Formula & Symmetry & Case & experimental value & Method & Volume [Å³ per atom] \\
\hline
clinopyroxene MgGeO3 & C2/c & - & volume 10.88 Å³/atom (293 K, diffraction) & PBEsol & 11 \\
Mg3HgTe4 & P-43m & at 8 GPa & - & PET-OMat-S (machine-learned potential) & 30 \\
GaAl2N3 & P3m1, trigonal & - & - & MACE-MPA-0 (machine-learned potential) & 11 \\
ScInS2 & R3m, rhombohedral & -2.4% biaxial strain parallel to (0001) & - & BLYP & 24 \\
CaMg2Sb2 & P-3m1 & - & volume 28.51 Å³/atom (diffraction) & PET-OMAD-S (machine-learned potential) & 28 \\
Ti3Co2Ir3 & P-62m, hexagonal & - & - & r2SCAN & 14 \\
Ga3BP4 & R3m, rhombohedral & +2% strain applied along the [0001] axis & - & PBEsol & 18 \\
RuGe2 & C2/m, monoclinic & -1% strain applied along the [100] axis & - & PBEsol & 15 \\
TaNi5 & Cmmm, orthorhombic & -1.5% biaxial strain parallel to (001) & - & r2SCAN & 11 \\
Ti4InSnC2 & P-6m2, hexagonal & - & - & r2SCAN & 15 \\
Co4CuAgAl2 & Cmmm, orthorhombic & - & - & HSE06 & 13 \\
Zn3TeS2 & I212121, orthorhombic & +3% biaxial strain parallel to (001) & - & r2SCAN & 21 \\
Cu2ZnSiSe2Te2 & Fmm2, orthorhombic & +1% strain applied along the [001] axis & - & r2SCAN & 24 \\
RuNiMgGa & F-43m, cubic & - & - & HSE06 & 13 \\
Rb2YH5 & I4mm, tetragonal & - & - & PBEsol & 31 \\
Sc2NbZn & P4/mmm, tetragonal & - & - & HSE06 & 20 \\